Calculated properties

When 6H-CSi [P6₃mc, hexagonal] (initial structure: P63mc) is calculated with Tersoff (force field), the bulk modulus B_0 is 241 GPa. In experiments on it, the bulk modulus is 215 GPa (6H, single crystal). When AsBCa₃O₃ [P6₃/mmc, hexagonal] is calculated with MACE-MPA-0 (machine-learned potential), the bulk modulus B_0 is 59 GPa. When GeN₈Si₄Zr [R3m, rhombohedral] is calculated with GFN1-xTB (tight binding), the bulk modulus B_0 is 210 GPa. We ran PET-OMat-S (machine-learned potential) on Co₂NbScSn₂ [R3m, rhombohedral] and found that its bulk modulus B_0 is 113 GPa. We ran PBEsol on C₃PbSi₂ [P3m1, trigonal] and found that its bulk modulus B_0 is 168 GPa. We ran LDA on h-GaTe and found that its bulk modulus B_0 is 28 GPa. Measurements on GaTe (C2/m) find a bulk modulus of 30 GPa (lattice constants under pressure). When Co [Fm-3m] is calculated with PW91, the bulk modulus B_0 is 220 GPa. Measurements on Co (Fm-3m) find a bulk modulus of 182 GPa (300 K). We ran MACE-MPA-0 (machine-learned potential) on N₂OSiTi [Cm, monoclinic] and found that its bulk modulus B_0 is 97 GPa.